DFT results

compound	symmetry	case	method	remark	result	lab value
Ag2CuIn2	No. 12	-	PBEsol	doubtful	density of states within about 0.2 eV of the Fermi level 0.282 states/eV per atom	-
L12 Mn3Ge	No. 221	-	TM	-	density of states within about 0.2 eV of the Fermi level 1.054 states/eV per atom; mean Fermi velocity 2.046 10⁵ m/s; spin polarisation near the Fermi level 43.58 %; largest spin moment on one atom 1.808 μB	ordered moment 0.87 μB (powder, for Mn, saturation magnetisation per Mn)
Zr2S3Se	Fmm2	at 12 GPa	rVV10	-	density of states within about 0.2 eV of the Fermi level 0.442 states/eV per atom	-
YRu2Cd3	P6/mmm	at 20 GPa	PBEsol	-	density of states within about 0.2 eV of the Fermi level 0.823 states/eV per atom	-
NbRu2Al3	No. 123	[001]–[100] shear strain: +3.38%	HSE12s	-	density of states within about 0.2 eV of the Fermi level 0.322 states/eV per atom	-
YB2C	No. 51	-	HSE06	-	density of states within about 0.2 eV of the Fermi level 0.196 states/eV per atom	-
FeNiPt6	I4/mmm	-	PBEsol	-	density of states within about 0.2 eV of the Fermi level 1.002 states/eV per atom; spin polarisation near the Fermi level -11.23 %; largest spin moment on one atom 3.102 μB	-
Hf3PbO	No. 63	under biaxial strain of -3% in the (010) plane, other dimensions fixed	r2SCAN	-	density of states within about 0.2 eV of the Fermi level 0.463 states/eV per atom; mean in-plane stress, positive in tension -10.37 GPa	-
SrCaIrRh3	No. 160	-	vdW-DF	-	density of states within about 0.2 eV of the Fermi level 1.028 states/eV per atom	-
Ni3Te4	No. 166	pressure: 20 GPa	r2SCAN	-	density of states within about 0.2 eV of the Fermi level 0.584 states/eV per atom	-
Pt2Mo-type VNi2	No. 71	-	MS-PBEl	-	density of states within about 0.2 eV of the Fermi level 0.827 states/eV per atom; mean Fermi velocity 3.574 10⁵ m/s	-
NiMo5	No. 65	-	HSE06	-	density of states within about 0.2 eV of the Fermi level 0.791 states/eV per atom	-